Computed values

r2SCAN run on KScSe2 (space group R-3m) finished: average volume per atom = 26.1 Å^3/atom
HSE06 run on AuIn7Ga24O48 (space group P1) finished: E_form = -1.80 eV/atom
the study of doping limits (r2SCAN, against HSE06's band edges) run on Ti4SnO10 (space group P-1) finished: n-type Fermi-level pinning position below the conduction band edge = 0.17 eV, VBM-referenced Fermi energy at the hole-doping limit = 1.54 eV
HSE06 run on tin(II) tetraborate (space group Pmn2_1) finished: E_form = -2.28 eV/atom
r2SCAN+rVV10 run on NiCrP2S6 (space group P2_1) finished: E_form = -0.50 eV/atom
r2SCAN run on Al8F25 (space group P-42m), (102) surface finished: surface energy per unit area = 0.89 J m-2
r2SCAN+U run on Ba16BeV7F48 (space group P-1) (remark: the magnetic order is undecided) finished: maximum local magnetic moment = 2.22 μB, magnetization = 0.03 T, magnetic energy difference ΔE = E_other − EFM (lowest-energy other order) = 0.0 meV per magnetic atom
r2SCAN run on calcium monoselenide (space group P6_3/mmc), (10-10) surface finished: surface energy per unit area = 0.57 J m-2
r2SCAN run on Mg2Ti3N2 (space group P63/mmc), (0001) surface (remark: on (0001), nearest to Mg) finished: DFT-r2SCAN reaction barrier for H2O dissociation starting from the free molecule and clean surface = 0.29 eV, r2SCAN E_act for H2O_ads dissociation = 0.67 eV, TS energy for H2O bond scission calculated with the r2SCAN meta-GGA = 0.29 eV
the study of doping limits (r2SCAN, against HSE06's band edges) run on CuAlSiSe4 (space group I-4) finished: VBM-referenced Fermi energy at the hole-doping limit = 0.37 eV, n-type Fermi-level pinning position below the conduction band edge = 1.52 eV, lower of the two doping limits, each measured into the gap from its band edge = 0.37 eV
r2SCAN run on NaSc8(NH)(NH2)3F20 (space group Pm) finished: bulk elastic modulus = 33 GPa
r2SCAN+U run on LiY7Cu15TaO32 (space group P1) finished: crystallographic density Dx = 6.31 g/cm3, formation energy with respect to competing phases = 34 meV/atom
r2SCAN run on γ2-AuZn3, (210) surface finished: surface energy per unit area = 0.98 J m-2
HSE06 run on CdZn3S4 (space group Pmn21) finished: theoretical minimum direct band gap = 3.06 eV, theoretical energy gap including spin-orbit interaction = 3.04 eV [observed: Cd0.25Zn0.75S (alloy, P63mc): band gap 3.2 eV (film, optical absorption)]
r2SCAN run on MoRe7Al4 (space group P2/m) finished: bulk elastic modulus = 264 GPa
r2SCAN run on Ca6FeCrN6 (space group P-6) finished: crystallographic density Dx = 3.20 g/cm3, formation energy with respect to competing phases = 18 meV/atom, crystal binding energy relative to isolated atoms = 4.53 eV/atom
G0W0 with spin-orbit coupling run on K3SbO (space group P3m1) finished: theoretical VBM–CBM gap = 1.78 eV
r2SCAN+rVV10 run on Ti3ON (space group R3c) finished: modulus of elasticity in shear = 130 GPa, elastic modulus = 329 GPa
r2SCAN run on Ac3Cu4Si4 (space group Pmmn) finished: E_form = -0.49 eV/atom
r2SCAN+rVV10 run on Ti2Fe3Si (space group Immm) finished: total magnetic moment per atom = 0.00 μB/atom
r2SCAN run on Pd2B (space group Pnnm) finished: average volume per atom = 12.7 Å^3/atom [observed: volume 12.47 Å³/atom (diffraction)]
r2SCAN+rVV10 run on KLaCo3Ge3 (space group P4/nmm) finished: maximum local magnetic moment = 1.20 μB, magnetization = 0.00 T, magnitude of the spin polarization at the Fermi level = 0.00 %, magnetic energy difference ΔE = E_other − EFM (lowest-energy other order) = -36 meV per magnetic atom
r2SCAN run on ZrIn3 (space group I4/mmm) finished: modulus of elasticity in shear = 55 GPa, elastic modulus = 135 GPa
r2SCAN+rVV10 run on Li2MgC3 (space group P-4n2) finished: average volume per atom = 10.8 Å^3/atom
r2SCAN run on Zn2(N3)N (space group Pna2_1) finished: modulus of elasticity in shear = 25 GPa, elastic modulus = 66 GPa
the study of adsorption in HSE06+D4 (starting from r2SCAN's structures) run on LiBaP (space group P4/nmm), (001) surface finished: CO adsorption energy (HSE06+D4) = -0.53 eV
HSE06+D3 run on ordered Mg0.8Cd0.2Te (space group Cm) finished: E_form = -0.87 eV/atom
r2SCAN+rVV10 run on TiVO4 (space group Pmma), (011) surface finished: surface energy per unit area = 0.72 J m-2
HSE06 run on CaTi2O5 (space group P1) finished: average volume per atom = 11.2 Å^3/atom
r2SCAN run on MgPt2Sn3 (space group P-4m2) finished: total magnetic moment per atom = 0.00 μB/atom
the study of adsorption in HSE06 (starting from r2SCAN's structures) run on HgTiTe2 (space group P6_3/mmc), (0001) surface finished: energy of chlorine adsorption with the Heyd–Scuseria–Ernzerhof (HSE06) functional = 0.10 eV
r2SCAN+rVV10 run on caesium nitrate (space group Pnma), (210) surface finished: surface energy per unit area = 0.23 J m-2